Computed values

When Ba2ZnPN (P21/m) is calculated with r2SCAN+rVV10, the bulk modulus K is 50 GPa.
We ran r2SCAN+rVV10 on KPrSiS4 (P21) and found that its bulk modulus K is 27 GPa.
When Ba3Si6O12N2 (P-3) is calculated with r²SCAN, the bulk modulus K is 78 GPa.
We ran r²SCAN on cubic calcium titanate (Pm-3m) and found that its bulk modulus K is 195 GPa. When CaTiO3 (Pnma) is measured, the bulk modulus is 175 GPa (ultrasonic interferometry).
We ran r2SCAN+U on Mg2CoF6 (R3) and found that its bulk modulus K is 67 GPa.
We ran r²SCAN on Sr2CaAu2 (P4/mbm) and found that its bulk modulus K is 38 GPa.
When GaTiTaO6 (P4_2nm) is calculated with r²SCAN, the bulk modulus K is 236 GPa.
We ran r²SCAN on La3Si2 (P4/mbm) and found that its bulk modulus K is 58 GPa.
We ran r²SCAN on Ca2AgIn (Pmma) and found that its bulk modulus K is 39 GPa.
We ran r²SCAN on Sr2YGaS5 (Cmc2_1) and found that its bulk modulus K is 49 GPa.
When Sc4NS3 (Cmmm) is calculated with r²SCAN, the bulk modulus K is 119 GPa.
When LaPdGeSi2 (I4mm) is calculated with r²SCAN, the bulk modulus K is 105 GPa.